DFT results

Q: What does PBE+D3(BJ) give for Sb<sub>2</sub>STe<sub>2</sub> (#160) (+0.5% biaxial strain in the (0001) plane)?
A: The volume per atom is 29 Å³ per atom.

Q: What does PBEsol give for Ti<sub>4</sub>Si<sub>3</sub>Ge (#10)?
A: The volume per atom is 15 Å³ per atom.

Q: What does rVV10 give for MgGe<sub>2</sub>ZrO<sub>5</sub> (#156) (-0.75% biaxial strain in the (0001) plane) (remark: doubtful)?
A: The average electron effective mass is 0.73 m₀.

Q: What does PBE give for CoRu3Si4 (Pm) (-0.75% uniaxial strain along [100])?
A: The largest Co–ligand distance in the first coordination shell is 2.428 Å and the average strain perpendicular to the loading direction is 0.260 %.

Task: estimate the MACE-MPA-0 (machine-learned potential) result for AlInO<sub>3</sub> (#146) (remark: without LO-TO splitting).
Answer: highest optical phonon frequency at Γ 623 cm⁻¹

Task: estimate the HSE06@PBE result for ZrSi<sub>2</sub>O<sub>6</sub> (#5) (+2% uniaxial strain along [100], other dimensions held).
Answer: calculated band-gap energy 6.8 eV

Task: estimate the PET-MAD-S 1.6 (machine-learned potential) result for ReGe<sub>2</sub> (#12).
Answer: B<sub>0</sub> 136 GPa

Task: estimate the PBEsol result for PbNi<sub>3</sub>PtSi (#156) (on the lattice of PtNi3GeSi).
Answer: average distance from each atom to its closest neighbor 2.360 Å and average distance from the Pb site to the atoms in its nearest-neighbour shell 2.637 Å

Q: What does PBE give for AuNbSr<sub>2</sub>O<sub>6</sub> (#225)?
A: The electronic DOS in a window of about ±0.2 eV centered on the Fermi energy is 0.269 states/eV per atom.

Q: What does LDA give for NiCoGe<sub>2</sub> (#31) (+4.5% shear strain between [001] and [010])?
A: The electronic DOS in a window of about ±0.2 eV centered on the Fermi energy is 0.381 states/eV per atom.

Task: estimate the PBE result for InSc<sub>2</sub>N<sub>3</sub> (#12) (+2.4% biaxial strain in the (001) plane).
Answer: volume per atom 12 Å³ per atom

Task: estimate the rev-vdW-DF2 result for TaSi2C3 (P3m1).
Answer: electronic DOS in a window of about ±0.2 eV centered on the Fermi energy 0.332 states/eV per atom

Q: What does revTPSS give for epsilon-TaN (#189) (-3% biaxial strain in the (0001) plane)?
A: The electronic DOS in a window of about ±0.2 eV centered on the Fermi energy is 0.092 states/eV per atom, the E(ε) − E(0) is 45.45 meV per atom and the average in-plane stress (tensile positive) is -21.78 GPa.

Task: estimate the PBEsol result for W<sub>2</sub>TeO<sub>9</sub> (#65) (remark: doubtful).
Answer: average electron effective mass 0.25 m₀

Task: estimate the LDA result for GeBiSbSe<sub>4</sub> (#119).
Answer: calculated density 6.621 g/cm3, average distance from each atom to its closest neighbor 2.781 Å, a 5.675 Å, cell parameter along the c axis 11.21 Å and average distance from the Se site to the atoms in its nearest-neighbour shell 2.829 Å

Q: What does PET-OMAD-S (machine-learned potential) give for GeSSe (Pc)?
A: The transverse elastic wave velocity in the polycrystal is 1.763 km s⁻¹ and the Debye temperature from elastic constants is 198.3 K.

Q: What does GFN1-xTB (tight binding) give for NbSi5C6 (P3m1) (+1.6% biaxial strain in the (0001) plane)?
A: The electronic DOS in a window of about ±0.4 eV centered on the Fermi energy is 0.299 states/eV per atom, the E(ε) − E(0) is 7.938 meV per atom and the average in-plane stress (tensile positive) is 6.493 GPa.

Q: What does LDA give for Mo<sub>3</sub>NbS<sub>3</sub>Se<sub>2</sub>Te<sub>3</sub> (#6) (remark: doubtful)?
A: The electronic DOS in a window of about ±0.4 eV centered on the Fermi energy is 0.296 states/eV per atom.

Task: estimate the GLLB-SC result for NaSbTe<sub>2</sub> (#166) (+3.6% uniaxial strain along [0001], other dimensions held) (remark: doubtful).
Answer: directional harmonic mean hole mass ⟨1/m<sub>h</sub>*⟩⁻¹ 0.705 m₀

Task: estimate the LDA result for Sn<sub>2</sub>Ag<sub>5</sub>Zr (#25) (-1% biaxial strain in the (100) plane).
Answer: electronic DOS in a window of about ±0.2 eV centered on the Fermi energy 0.421 states/eV per atom, E(ε) − E(0) 2.047 meV per atom and average in-plane stress (tensile positive) -1.883 GPa

Q: What does PBE give for Al<sub>2</sub>BiTiO<sub>6</sub> (#146)?
A: The electronic DOS in a window of about ±0.2 eV centered on the Fermi energy is 0.510 states/eV per atom, the spin polarization ratio near the Fermi energy is 99.93 % and the maximum atom-resolved spin moment is 0.683 Bohr magnetons.

In the lab, Si0.5Ge0.5 (diamond-type random alloy, Fd-3m) shows a highest zone-centre phonon of 490 cm⁻¹ (film, 300 K, Raman scattering).
Q: What does MACE-MPA-0 (machine-learned potential) give for SiGe (Pm) (-3% uniaxial strain along [001]) (remark: without LO-TO splitting)?
A: The highest optical phonon frequency at Γ is 416 cm⁻¹.

Q: What does rev-vdW-DF2 give for Sn<sub>6</sub>S (#163) (+1% biaxial strain in the (0001) plane)?
A: The out-of-plane strain normal to (0001) is -0.851 %.

Q: What does PBEsol give for Zn<sub>3</sub>SSe<sub>2</sub> (#71)?
A: The calculated density is 6.125 g/cm3, the average distance from each atom to its closest neighbor is 2.550 Å, the a is 3.647 Å, the lattice constant b is 5.198 Å, the cell parameter along the c axis is 11.05 Å and the ⟨d<sub>NN</sub>⟩ (Zn site, 6-fold coordination) is 2.595 Å.